Compound; Symmetry; Case; expt.; Functional; Remark; Result
cubic Tb₂Ti₂O₇ (terbium titanium oxide); Fd3̄m; -; density = 6700 kg/m³; HSEsol; -; "crystal density 6.93 g cm⁻³; decomposition energy (negative if stable) 13 meV atom⁻¹"
orthorhombic CaTeO₄; Pbcn; -; -; HSE; -; calculated band-gap energy 4.36 eV
Ca4MnF10; R-3m; -; -; r2SCAN+U; -; "crystal density 3.44 g cm⁻³; decomposition energy (negative if stable) 11 meV atom⁻¹"
monoclinic Cd₂ZnTe₃ (cadmium zinc telluride); Cc; -; -; r²SCAN; -; average volume per atom 32.9 Å³ per atom
tetragonal La₂GeSe; P4/mmm; -; -; r2SCAN+rVV10; -; bulk modulus B_0 67 GPa
hexagonal LaPtIn intermetallic; P6̄2m; -; -; r²SCAN; -; "crystal density 10.34 g cm⁻³; decomposition energy (negative if stable) -61 meV atom⁻¹; E_coh per atom 5.10 eV atom⁻¹; DOS(E_F) 0.79 per eV per atom"
hexagonal Ta₅N₆ (tantalum nitride); P6₃/mcm; Cu at infinite dilution; -; r²SCAN; -; "dilute heat of solution of Cu -0.10 eV; ΔH_sol(Cu) at saturation -0.10 eV; change in crystal volume on incorporating a single copper impurity -0.8 Å^3; enthalpy of solution at saturation relative to that from the pure element 0.00 eV"
ZrCoCu; Imma; (121) surface; -; r²SCAN; -; surface energy per unit area 2.02 J/m2
monoclinic IrCu₂ intermetallic; C2/m; -; -; r²SCAN; -; "crystal density 14.08 g cm⁻³; decomposition energy (negative if stable) 46 meV atom⁻¹; E_coh per atom 4.91 eV atom⁻¹; DOS(E_F) 0.52 per eV per atom"
Ag3AuTe2; I4132; -; band gap = 0.58 eV (cubic petzite, powder, 300 K, UV-Vis-NIR diffuse reflectance); HSE; -; calculated smallest direct band-gap energy E_g,dir 0.59 eV
triclinic Hf₇VO₁₆ (hafnium vanadium oxide); P1; -; -; r2SCAN0; the magnetic order is undecided; "maximum atomic magnetic moment μ_max 0.77 Bohr magnetons; J_s 0.04 T; lowest energy among non-FM spin configurations, referenced to FM 0.0 meV per magnetic atom"
K6OTe2; P-3m1; -; -; HSE; -; calculated band-gap energy 2.65 eV
hexagonal NdNi₆Ge₄ (neodymium nickel germanide); P6̄m2; Beᵢ defect; -; r²SCAN; 4f moments left out; "binding energy of an extra beryllium atom to the host lattice -1.51 eV; effective volume of one added beryllium atom 14.6 Å^3; Δμ_tot of the cell upon incorporation of a single Be atom 0.00 Bohr magnetons"
TiSnS3; Pnma; -; -; r2SCAN+rVV10; -; bulk modulus B_0 36 GPa
trigonal TiV₈W₃ intermetallic; P3m1; (011̄3) facet; -; r²SCAN; -; surface energy per unit area 3.04 J/m2
cubic K₃AsSe₃ (100); P2₁3; -; -; r²SCAN; -; surface energy per unit area 0.22 J/m2